With r2SCAN+D3(BJ), we obtain for GaAl2PAs2 (11-20) (space group P3m1, No. 156) (7.9 Å slab) a calculated band gap of 1.4 eV. In experiments on CaCrO4 (I41/amd), the volume is 13.89 Å³/atom (diffraction). Calculations on zircon-type calcium chromate(VI) with r2SCAN yield a volume per atom of 14 Å³ per atom.